Compound	Symmetry	Theory	Computed band gap [eV]	observed
Ca1 N2 Zn2	P-3m1	r2SCAN+rVV10	1.1	band gap = 1.92 eV (trigonal, isostructural to CaMg2N2, ceramic, 300 K, photoluminescence)
Mn5 O8	C2/m	r2SCAN+U+rVV10	1.5	-
Ba3 O6 Sn2 Sr1	P-3m1	HSE	2.7	-
MgAl2GeN4	I-42m	DD-RSH-CAM with spin-orbit coupling	5.5	-
Y2MnFeO6	P21/c	HSE	2.2	-
V5Cr	Cmmm	r²SCAN	0.0	-
Co1 Ga1 Na2 O4	Pc	HSE	3.1	-
Zn4O3S	I-42m	GW (G₀W₀@HSE06)	3.1	-
chalcopyrite CdSiAs2	I-42d	DD-RSH-CAM with spin-orbit coupling	1.6	band gap = 1.55 eV (chalcopyrite)
Rb1 Sc5 Te8	C2/m	HSE	1.1	-
La2 O9 Si3	P63/m	DD-RSH-CAM with spin-orbit coupling	8.2	-
Ca2 O4 Ti1	I4/mmm	r²SCAN	0.0	-
rock-salt BaO	Fm-3m	r2SCANh	3.1	band gap = 4.2 eV (single crystal)
Cd2 Cu1 Ga1 Te4	I-4	HSE	1.3	-
Ca1 O4 Rh2	Pnma	r2SCAN+rVV10	1.2	-
Au2 Cd5 Sr1	Immm	r²SCAN	0.0	-
SiTe	Cmc21	HSE	1.0	SiTe (amorphous): optical gap = 1.24 eV (mobility edge to mobility edge transition, pump-probe reflectivity)
BaGa(BO3)F2	P63/m	HSE	7.2	-
Ba1 K1 P1	P-62m	HSE	1.3	-
Cs1 Cu1 Gd2 Te4	C2/m	r²SCAN	0.6	-
Se4 Te1 Zn5	I-4m2	HSE06+D3	2.2	-
α-Bi2O3	-	HSE	3.4	band gap = 2.8 eV (α, monoclinic)
perovskite YScO3	-	G0W0 with spin-orbit coupling	7.1	YScO3 (amorphous): band gap = 6.0 eV (film)
Ir1 Mn1 O4	Cmmm	HSE	0.0	-